TiFePtNi (space group Pmmm, orthorhombic)
functional: GGA-PBE
ρ_calc: 11.23 g/cm^3
⟨dNN⟩: 2.633 Å
lattice parameter a: 3.712 Å
length of lattice vector b: 3.736 Å
unit cell dimension c: 3.812 Å
mean distance between the titanium site and the 12 closest atoms: 2.654 Å

MoSiC₂ (space group P6₃mc, hexagonal)
functional: GGA-PBE
ρ_calc: 5.226 g/cm^3
⟨dNN⟩: 1.939 Å
lattice parameter a: 3.116 Å
unit cell dimension c: 11.19 Å
mean distance between the molybdenum site and the 4 closest atoms: 2.053 Å

BN (space group P6₃/mmc, hexagonal)
functional: rVV10
ρ_calc: 2.248 g/cm^3
⟨dNN⟩: 1.452 Å
lattice parameter a: 2.516 Å
d_min(B–any atom): 1.452 Å
experiment: density 2.25 g/cm³ (layered, graphite-like), a = 2.509, c = 6.674 Å (hexagonal)

In₂ScAlO₆ (space group P4/mmm, tetragonal)
functional: GGA-PBEsol
ρ_calc: 5.766 g/cm^3
⟨dNN⟩: 2.029 Å
lattice parameter a: 3.873 Å
unit cell dimension c: 7.635 Å
mean distance between the indium site and the 12 closest atoms: 2.726 Å

Sr₃P₄ (space group Fdd2, orthorhombic)
functional: GGA-PBEsol
ρ_calc: 3.649 g/cm^3
⟨dNN⟩: 2.572 Å
lattice parameter a: 14.14 Å
length of lattice vector b: 17.20 Å
unit cell dimension c: 5.790 Å
mean first-shell distance at the P site: 2.252 Å
experiment: a = 14.3, b = 17.372, c = 5.839 Å (diffraction, on the paper's own axes)

MnSeO₄ (space group Ama2, orthorhombic)
functional: rev-vdW-DF2
ρ_calc: 4.208 g/cm^3
⟨dNN⟩: 1.732 Å
lattice parameter a: 5.477 Å
length of lattice vector b: 12.37 Å
unit cell dimension c: 4.611 Å
d_min(Mn–any atom): 1.674 Å
experiment: MnSeO4 (α, NiSO4 type, Cmcm): density 4.175 g/cm³ (X-ray density)

La₃ScO₆ (space group P3m1, trigonal)
functional: GGA-PBEsol
ρ_calc: 6.288 g/cm^3
⟨dNN⟩: 2.292 Å
lattice parameter a: 3.809 Å
unit cell dimension c: 11.72 Å
mean distance between the scandium site and the 4 closest atoms: 2.163 Å

TiAs (space group Fm3̄m, cubic)
functional: GGA-PBEsol
ρ_calc: 6.056 g/cm^3
⟨dNN⟩: 2.563 Å
lattice parameter a: 5.126 Å
mean distance between the arsenic site and the 6 closest atoms: 2.563 Å

In3AlSb4 (space group Cm), Cm order with 38% unlike pairs
functional: r²SCAN
ρ_calc: 5.289 g/cm^3
⟨dNN⟩: 2.765 Å
lattice parameter a: 29.93 Å
length of lattice vector b: 4.575 Å
unit cell dimension c: 7.904 Å
β (conventional cell): 94.99 degrees

ZrCr2N3 (space group I4/mmm)
functional: GGA-PBEsol
remark: not the ground state
ρ_calc: 6.635 g/cm^3
⟨dNN⟩: 2.026 Å
lattice parameter a: 3.063 Å
unit cell dimension c: 12.65 Å
mean distance between the chromium site and the 6 closest atoms: 2.130 Å

BaSrCd₄Sb₄ (space group P2/m, monoclinic)
functional: GGA-PBE
ρ_calc: 5.955 g/cm^3
⟨dNN⟩: 3.025 Å
lattice parameter a: 8.015 Å
length of lattice vector b: 4.837 Å
unit cell dimension c: 8.356 Å
β (conventional cell): 90.06 degrees

ZrSnH₂ (space group Pmm2, orthorhombic)
functional: GGA-PBE
ρ_calc: 5.760 g/cm^3
⟨dNN⟩: 2.016 Å
lattice parameter a: 3.321 Å
length of lattice vector b: 3.364 Å
unit cell dimension c: 16.41 Å
mean distance between the tin site and the 4 closest atoms: 2.371 Å

TiMoN₂ (space group P4/mmm, tetragonal)
functional: LDA
ρ_calc: 7.567 g/cm^3
⟨dNN⟩: 2.111 Å
lattice parameter a: 2.986 Å
unit cell dimension c: 4.229 Å
mean distance between the molybdenum site and the 6 closest atoms: 2.112 Å

SnAl₄ (space group R3̄m, rhombohedral)
functional: GGA-PBE
ρ_calc: 3.904 g/cm^3
⟨dNN⟩: 2.864 Å
lattice parameter a: 3.069 Å
unit cell dimension c: 35.45 Å
mean distance between the tin site and the 12 closest atoms: 3.120 Å

Mg₂CdSn₅Se₈ (space group Pm, monoclinic)
functional: rev-vdW-DF2
ρ_calc: 5.191 g/cm^3
⟨dNN⟩: 2.697 Å
lattice parameter a: 9.991 Å
length of lattice vector b: 4.137 Å
unit cell dimension c: 11.29 Å
β (conventional cell): 108.1 degrees

SbNbH8 (space group Cmmm)
functional: PBE+D3(BJ)
ρ_calc: 4.033 g/cm^3
⟨dNN⟩: 1.468 Å
lattice parameter a: 3.596 Å
length of lattice vector b: 5.751 Å
unit cell dimension c: 8.867 Å
mean first-shell distance at the H site: 1.348 Å